Q: What does MACE-MPA-0 (machine-learned potential) give for InNi3Si2 [P6/mmm]?
A: The incompressibility is 140 GPa.

Q: What does r2SCAN give for Zn3MgNa2K2P4 [Fmm2]?
A: The calculated minimum direct band gap is 1.305 eV.

Q: What does HSE06 give for Sn2TiMg5 [C222]?
A: The electronic density of states near the Fermi level (within about 0.2 eV) is 0.400 states/eV per atom, the near-E_F spin polarization is -4.80 % and the maximum site-projected spin moment is 1.485 μ_B.

Q: What does HSE06 give for K4H2ClBr [P2/m] (at 2 GPa)?
A: The calculated bandgap is 4.99 eV.

Task: estimate the r2SCAN result for InRh2Fe [R-3m] (remark: not the ground state).
Answer: ρ 10.46 g/cm3, average nearest-neighbor distance ⟨d_NN⟩ 2.682 Å, cell length a 4.384 Å, cell length c 10.77 Å and mean distance between the iron site and the 8 closest atoms 2.687 Å

Task: estimate the HSE06 result for Zr2HfN [C2] (-1% uniaxial strain along [100]).
Answer: calculated bandgap 0.00 eV

Q: What does OFR2 give for ZrTa2Ru3 [P4/mmm]?
A: The electronic density of states near the Fermi level (within about 0.2 eV) is 0.817 states/eV per atom.

Q: What does MACE-MPA-0 (machine-learned potential) give for ZnAgY4 [P4/mmm]?
A: The polycrystalline shear modulus in the Voigt-Reuss-Hill approximation is 24.83 GPa, the VRH-averaged elastic modulus E is 63.77 GPa, the elastic stiffness coefficient c11 is 80.62 GPa, the elastic stiffness coefficient c12 is 30.11 GPa, the elastic stiffness coefficient c13 is 38.48 GPa and the elastic stiffness coefficient c33 is 68.19 GPa.

Q: What does optB86b-vdW give for W3Ir5 [Amm2]?
A: The electronic density of states near the Fermi level (within about 0.2 eV) is 0.587 states/eV per atom.

Task: estimate the HSE06 result for Nb2ReS2Se4 [P3m1].
Answer: calculated bandgap 0.00 eV

Task: estimate the PBEsol result for TiO2 (titanium(IV) oxide) [Pnma].
Answer: min. optical phonon freq. at Γ (imag. as negative) 84.87 cm^-1, orientation-averaged phonon thermal conductivity at 300 K 10.22 W m⁻¹ K⁻¹ and average lattice thermal conductivity of the isotopically pure crystal at 300 K 10.27 W m⁻¹ K⁻¹
In the lab, TiO2 (phase not stated) shows a thermal conductivity of 8.8 W/(m K).

Q: What does r2SCAN give for WNi2 [Immm] (on the lattice of WPt2)?
A: The electronic density of states near the Fermi level (within about 0.2 eV) is 0.771 states/eV per atom and the average Fermi velocity is 3.550 10⁵ m/s.

Task: estimate the PBEsol result for BaF2 [P63/mmc].
Answer: min. optical phonon freq. at Γ (imag. as negative) -57.21 cm^-1

Task: estimate the r2SCAN result for Ta2TiB4 [Immm].
Answer: ΔE_f -0.97 eV/atom

Q: What does r2SCAN give for alpha-elemental tin [Fd-3m] (+6.75% shear strain between [110] and [001])?
A: The electronic density of states near the Fermi level (within about 0.2 eV) is 0.058 states/eV per atom, the total energy per atom referenced to zero strain is 15.31 meV atom⁻¹ and the σ_shear is 2.052 GPa.

Task: estimate the r2SCAN result for Ag2CO3 (disilver carbonate) [P21/m] (+0.75% shear strain between [001] and [010]).
Answer: min. optical phonon freq. at Γ (imag. as negative) 16.55 cm^-1

Q: What does HISS give for FeSi-type ruthenium monosilicide [P213] (+1.5% uniaxial strain along [001])?
A: The calculated bandgap is 0.90 eV.
When unstrained RuSi (P213) is measured, the band gap is 0.31 eV (activated resistivity).

Task: estimate the PBEsol result for Zn2CdS3 [I-4m2] (remark: without LO-TO splitting).
Answer: highest Γ-point phonon frequency 317 cm^-1

Task: estimate the PBEsol result for SiC (carborundum) [Imm2] (at 10 GPa) (remark: without LO-TO splitting).
Answer: highest Γ-point phonon frequency 980 cm^-1
In experiments on SiC (3-layer polytype, F-43m) at ambient pressure, the highest zone-centre phonon is 795 cm⁻¹ (Raman).

Q: What does r2SCAN give for Pb2Sn2Se2STe [Cm] (+3% biaxial strain in the (001) plane)?
A: The V/N is 30.2 A^3/atom.

Task: estimate the PET-OMat-S (machine-learned potential) result for Nb3Se2 [R-3m].
Answer: min. optical phonon freq. at Γ (imag. as negative) -91.19 cm^-1

Task: estimate the r2SCAN+rVV10 result for WMo3Te8 [Imm2] (+1.5% biaxial strain in the (010) plane).
Answer: cell length a 3.595 Å, b-axis length 28.15 Å, cell length c 6.227 Å, ρ 7.866 g/cm3, average nearest-neighbor distance ⟨d_NN⟩ 2.731 Å and minimum first-shell distance around Mo 2.731 Å

Task: estimate the PBEsol result for ZnTa2O6 [P42/mnm].
Answer: ε(0) 40.1
As measured, ZnTa2O6 (Pbcn) has a static permittivity of 37.6 (ceramic, microwave frequency).

Task: estimate the PBEsol result for Sn2Si7C [R3m] (+1.5% biaxial strain in the (0001) plane) (remark: without LO-TO splitting).
Answer: highest Γ-point phonon frequency 715 cm^-1